Computed values

ordered Mg0.25Zn0.75O (P-4m2, no. 115) | PBE+D3(BJ) | theoretical bandgap energy 1.3 eV; vs experimental value: Mg0.25Zn0.75O (alloy, P63mc): band gap 3.83 eV (film, optical absorption)
GaScO3 (P3m1) | HSE06 | theoretical bandgap energy 3.3 eV
InSn2NbO6 (P4/mmm, no. 123) | PBE | theoretical bandgap energy 1.1 eV
AgCd2AlS4 (Pmn21), +3% biaxial strain in the (001) plane | HSE06@PBE | theoretical bandgap energy 2.6 eV
BiPb2TaO6 (Fm-3m) | HSEsol | theoretical bandgap energy 1.5 eV
Al2Cu (P-3m1, no. 164), uniaxial strain ε = +1.5% along [1-100] | r²SCAN | theoretical bandgap energy 0.0 eV; vs experimental value: unstrained Al2Cu (Al2Cu type, I4/mcm): band gap 0 eV (a metal, no gap)
SnZnSe2, 2D slab | PBEsol+D3(BJ) | theoretical bandgap energy 1.4 eV
ordered Mg0.5Zn0.5O (P3m1, no. 156), -3.6% (0001) biaxial strain, out-of-plane dimension fixed | GLLB-SC | theoretical bandgap energy 3.3 eV; vs experimental value: Mg0.5Zn0.5O (alloy): band gap 4.5 eV (film, metastable solid solution)
GaAlO3 (R3), +1% biaxial strain in the (0001) plane | HSE06@PBE | theoretical bandgap energy 5.4 eV; vs experimental value: GaAlO3 (alloy, R-3c): band gap 6.45 eV (film, XPS energy-loss onset)
PtNiS2 (R3m, no. 160) | PBE+D3(BJ) | theoretical bandgap energy 0.0 eV
cubic lead zirconium oxide | mBJ | theoretical bandgap energy 3.5 eV
ordered In0.75Ga0.25Se (P3m1, no. 156), under biaxial strain of +1% in the (11-20) plane | PBE+D3 | theoretical bandgap energy 0.3 eV